{"compound": "Ca₃ScNP₂", "space_group": "Immm, #71", "method": "DFT (r2SCAN)", "theoretical min. direct gap [eV]": 0.923}
{"compound": "Ga3NAs2", "space_group": "I-4m2", "method": "hybrid DFT (HSE06)", "theoretical min. direct gap [eV]": 0.307}
{"compound": "ordered GaTe₀.₅Se₀.₂₅S₀.₂₅", "space_group": "Pm, #6", "method": "HSE06+D3", "theoretical min. direct gap [eV]": 1.200}
{"compound": "PbSn₄Se₅", "space_group": "C2/m, #12", "system": "+1.2% (001) biaxial strain", "method": "GAM", "remark": "doubtful: the gap is so narrow that the bands may be crossed or inverted", "theoretical min. direct gap [eV]": 0.169}
{"compound": "LaMoN₃", "space_group": "Ama2, #40", "method": "BEEF-vdW", "theoretical min. direct gap [eV]": 1.125}
{"compound": "Mg2HgZnS4", "space_group": "I-42m", "system": "+2.25% shear strain between [100] and [001]", "method": "hybrid DFT (HSE06)", "theoretical min. direct gap [eV]": 2.779, "direction-averaged hole mass mh (harmonic mean) [m_0]": 0.504, "E(ε) − E(0) [meV/atom]": 1.164, "τ [GPa]": 0.731}
{"compound": "ZnTiF₆ (zinc hexafluorotitanate)", "space_group": "Fm3̄m, #225", "system": "P = 12 GPa", "method": "LC-ωPBE", "theoretical min. direct gap [eV]": 12.09}
{"compound": "KCaPO₄", "space_group": "P2₁/c, #14", "method": "DFT (r2SCAN)", "theoretical min. direct gap [eV]": 4.845}
{"compound": "Sn₃SeTe₂", "space_group": "C2/c, #15", "method": "r2SCAN0", "theoretical min. direct gap [eV]": 0.442}
{"compound": "HfSn₂S₆", "space_group": "C2/m, #12", "system": "using the HfSn₂Se₆ cell parameters", "method": "HSE06+D3(BJ)", "theoretical min. direct gap [eV]": 1.648}
{"compound": "MgCd3Se4", "space_group": "C2/m", "method": "MS-PBEl", "remark": "doubtful: the gap is so narrow that the bands may be crossed or inverted", "theoretical min. direct gap [eV]": 0.304}
{"compound": "Ag₃POSe₃", "space_group": "Cm, #8", "method": "hybrid DFT (HSE06)", "theoretical min. direct gap [eV]": 1.783}
{"compound": "Ta2O5", "space_group": "C2/m", "system": "-1.5% biaxial strain in the (010) plane", "method": "hybrid DFT (HSE06)", "theoretical min. direct gap [eV]": 4.874, "direction-averaged hole mass mh (harmonic mean) [m_0]": 1.237, "observed": "unstrained Ta2O5 (Amm2): band gap 4.0 eV (powder, diffuse reflectance)"}
{"compound": "C8H6N2S6", "space_group": "P21/c", "system": "at 1.5 GPa", "method": "HSE06+D3(BJ)", "theoretical min. direct gap [eV]": 1.156, "direction-averaged hole mass mh (harmonic mean) [m_0]": 0.881}
{"compound": "HgWO4", "space_group": "C2/c", "method": "r2SCAN0", "theoretical min. direct gap [eV]": 5.210}
{"compound": "Ag₄CuCl₅", "space_group": "R3m, #160", "method": "AM05", "theoretical min. direct gap [eV]": 0.637}
{"compound": "Al₃ScO₆", "space_group": "R3̄, #148", "method": "DD-r2SCANH", "theoretical min. direct gap [eV]": 7.600}
{"compound": "Ga₂Si₂Se₇", "space_group": "C2/m, #12", "method": "hybrid DFT (HSE06)", "theoretical min. direct gap [eV]": 0.945, "direction-averaged hole mass mh (harmonic mean) [m_0]": 0.807}
{"compound": "In₆AlGaPtO₈", "space_group": "F4̄3m, #216", "method": "hybrid DFT (HSE06)", "theoretical min. direct gap [eV]": 1.822}
{"compound": "In₅BAlN₇", "space_group": "R3m, #160", "method": "DFT (r2SCAN)", "theoretical min. direct gap [eV]": 1.018}
{"compound": "α-AgGaO2", "space_group": "R-3m", "system": "+1.6% uniaxial strain along [0001]", "method": "LAK", "theoretical min. direct gap [eV]": 2.089, "observed": "unstrained AgGaO2 (Pna21): band gap 2.2 eV (powder)"}
{"compound": "ordered Rb₀.₅K₀.₅Br₀.₅I₀.₅", "space_group": "P4/mmm, #123", "system": "+1.6% (110) biaxial strain", "method": "PBE0@PBE", "theoretical min. direct gap [eV]": 5.817}
{"compound": "ordered AlSb₀.₈₇₅As₀.₁₂₅", "space_group": "Fmm2, #42", "method": "evGW0@r2SCAN", "theoretical min. direct gap [eV]": 1.823}
{"compound": "BaTa2Se2S4", "space_group": "Cm", "method": "r2SCAN0", "theoretical min. direct gap [eV]": 2.730}